## PbTi2SiO6 (space group P4mm, #99)
DFT-PBEsol results
lowest optical phonon frequency at Γ (imaginary shown as negative): -70.53 cm-1

## GeCl2 (space group P-3m1)
HSEsol results
calculated VBM–CBM gap: 3.18 eV

## NbTaSiGe (space group Pmm2, #25), at 10 GPa
DFT-PBEsol results
calculated VBM–CBM gap: 0.00 eV

## Sc2O3 (space group P-3m1)
MACE-MPA-0 (machine-learned potential) results
volume: 11.3 Å³ per atom
experimental value: Sc2O3 (Ia-3): volume 11.96 Å³/atom (diffraction)

## AgLi3H8N4 (space group I-4, #82), (001) plane strained biaxially by -3%
HSE06@PBE results
calculated minimum direct band gap: 3.591 eV

## V3Se4S2, 2D slab, at the lattice parameters of Sn3Se4S2
DFT-PBEsol results
average nearest-neighbor distance: 2.409 Å
vertical distance between the top and bottom atoms: 2.695 Å
mean distance between the vanadium site and the 6 closest atoms: 2.519 Å

## HfSnO4 (space group Cmmm, #65), [100] axis strained by +2.4%, remaining dimensions unchanged
PET-OMAD-S (machine-learned potential) results
energy relative to the unstrained structure: 8.113 meV per atom
σ_uniaxial (tensile > 0): 8.499 GPa

## Ga7AlP8 (space group P-4m2)
DFT-PBEsol results
theoretical density: 3.928 g/cc
average nearest-neighbor distance: 2.357 Å
lattice constant a: 3.850 Å
lattice constant c: 21.76 Å
mean distance between the phosphorus site and the 4 closest atoms: 2.357 Å

## Ge3Sn (space group P2/m, #10)
DFT-r2SCAN results
volume: 25.8 Å³ per atom

## MoMnB2 (space group I41md, #109)
DFT-PBEsol results
net magnetization: 0.46 μB/atom

## SnO2 (stannic oxide) (space group Fd-3m, #227)
DFT-PBEsol results
volume: 28.6 Å³ per atom
experimental value: SnO2 (P42/mnm): volume 11.92 Å³/atom (diffraction)

## Ir2CoPdSi8 (space group R-3m, #166)
MACE-MPA-0 (machine-learned potential) results
bulk modulus B: 166 GPa

## GaAlN2 (space group R-3m, #166), at 12 GPa
DFT-PBE results
volume: 8.7 Å³ per atom

## PbCO4 (space group P4/nbm)
MACE-MPA-0 (machine-learned potential) results
bulk modulus B: 56 GPa

## hexagonal tantalum diboride
DFT-r2SCAN results
Debye temperature from elastic wave velocities: 649.9 K
experimental value: Debye temperature 545 K

## InAlSb2 (space group P-4m2, #115)
DFT-PBE results
hole effective mass (harmonic mean over directions): 0.104 m₀

## InAl2N3 (space group P3m1), on the lattice of GaAl2N3
GW (G0W0@PBE) results
calculated VBM–CBM gap: 2.69 eV

## CaTl2Si2 (space group P4mm, #99), (110) plane strained biaxially by +0.5%
revPBE+D3(BJ) results
energy relative to the unstrained structure: 0.308 meV per atom
mean in-plane stress σ_∥ (positive = tensile): 0.332 GPa

## CaCN2 (calcium cyanamide) (space group R-3m, #166)
GW (G0W0@PBE) results
calculated minimum direct band gap: 6.104 eV

## 1T-platinum diselenide (space group P-3m1, #164), [1-100]–[0001] shear strain: +2.25%
PBE+D3(BJ) results
average nearest-neighbor distance: 2.523 Å
smallest first-neighbour distance of platinum: 2.523 Å
longest Pt–neighbour distance in the first coordination sphere: 2.531 Å

## wurtzite magnesia (space group P63mc, #186), -0.8% uniaxial deformation along [1-100]
rigid-ion Morse (force field) results
lowest optical phonon frequency at Γ (imaginary shown as negative): 155.1 cm-1

## M-type lutetium tantalate (space group C2/c, #15)
DFT-PBE results
remark: doubtful: it includes the strain energy of another functional's geometry
energy relative to the P2/c phase: 5.54 meV per atom

## MoS2 (molybdenum disulphide), 2D slab, biaxial in-plane strain ε = -0.8%
revPBE results
E_vac − E_VBM: 5.78 eV

## InGa2Al2As5 (space group Cm), +1% uniaxial strain along [010]
DFT-PBE results
volume: 24.9 Å³ per atom

## Al2PCl (space group P-6m2, #187)
rev-vdW-DF2 results
mean density of states in a window of roughly ±0.2 eV centred on E_F: 0.285 states/eV per atom

## GaIn6P7 (space group R3m, #160), (0001) plane strained biaxially by -2.4%
DFT-PBEsol results
calculated minimum direct band gap: 0.533 eV

## Si4GeSn3 (space group P2)
GFN1-xTB (tight binding) results
remark: without LO-TO splitting
top zone-centre optical mode: 453 cm-1

## YFe3 (space group R-3m, #166), under biaxial strain of +1.6% in the (0001) plane, other dimensions fixed
DFT-PBE results
mean density of states in a window of roughly ±0.4 eV centred on E_F: 0.998 states/eV per atom
spin polarization near the Fermi level: -26.43 %
highest spin moment of any atom: 2.308 μ_B
energy relative to the unstrained structure: 4.316 meV per atom
mean in-plane stress σ_∥ (positive = tensile): 2.938 GPa
experimental value: unstrained YFe3 (R-3m): ordered moment 1.77 μB (polycrystal, for Fe, 2 K, mean over Fe sites)

## Mg2AsBr (space group R3m, #160), at 4 GPa
HSE06@PBE results
calculated minimum direct band gap: 0.958 eV

## Ti2Nb3N5 (space group R-3m)
DFT-r2SCAN results
volume: 10.2 Å³ per atom

## WCrAl8 (space group C2/m, #12)
DFT-PBE results
volume: 15.1 Å³ per atom

## Zn2STe (space group P3m1, #156), at 0.5 GPa
DFT-PBE results
lowest optical phonon frequency at Γ (imaginary shown as negative): 47.14 cm-1